Computed values

We ran DFT (LDA) on Mg₁₂Pt₇Sr₂ in P6̄, hexagonal (compare: mixture) and found that its V_0 (LDA) is 19.08 Å³ per atom and its energy of formation ΔE_f (DFT-LDA) is -0.710 eV/atom. When CaAl2O4 (P21/c) is measured, the volume is 12.76 Å³/atom (diffraction) and the formation enthalpy is -560 kcal/mol, or -3.47 eV/atom (298 K). We ran DFT (LDA) on CaAl2O4 in P21 (compare: structure) and found that its V_0 (LDA) is 12.24 Å³ per atom and its energy of formation ΔE_f (DFT-LDA) is -3.363 eV/atom. We ran DFT (LDA) on N₂Zr₅ in C2/c, monoclinic (compare: elements) and found that its V_0 (LDA) is 16.45 Å³ per atom and its energy of formation ΔE_f (DFT-LDA) is -1.270 eV/atom. Experiment gives Au2InZr (Fm-3m) a volume of 19.05 Å³/atom (diffraction). We ran DFT (LDA) on L21 Au₂InZr (compare: mixture) and found that its V_0 (LDA) is 18.48 Å³ per atom and its energy of formation ΔE_f (DFT-LDA) is -0.525 eV/atom. When AlGd₃O₆ in Cmc2₁, orthorhombic (compare: mixture) is calculated with DFT (LDA), the V_0 (LDA) is 12.98 Å³ per atom, the energy of formation ΔE_f (DFT-LDA) is -3.713 eV/atom and the largest atomic magnetic moment in the local density approximation is 6.76 μB. As measured, CaTaN2 (R-3m) has a formation enthalpy of -643.7 kJ/mol (powder, high-temperature oxide melt drop solution calorimetry). We ran DFT (LDA) on CaTaN2 in R-3m (compare: mixture) and found that its V_0 (LDA) is 11.51 Å³ per atom and its energy of formation ΔE_f (DFT-LDA) is -1.630 eV/atom. As measured, Ba2CoO8P2 (P21/c) has a volume of 14.55 Å³/atom (diffraction). We ran DFT (LDA) on Ba₂CoO₈P₂ in P2₁/c, monoclinic (compare: mixture) and found that its V_0 (LDA) is 13.83 Å³ per atom, its energy of formation ΔE_f (DFT-LDA) is -2.721 eV/atom and its largest atomic magnetic moment in the local density approximation is 2.39 μB. When NTi₂Zn in Cmcm, orthorhombic (compare: mixture) is calculated with DFT (LDA), the V_0 (LDA) is 11.96 Å³ per atom and the energy of formation ΔE_f (DFT-LDA) is -1.300 eV/atom.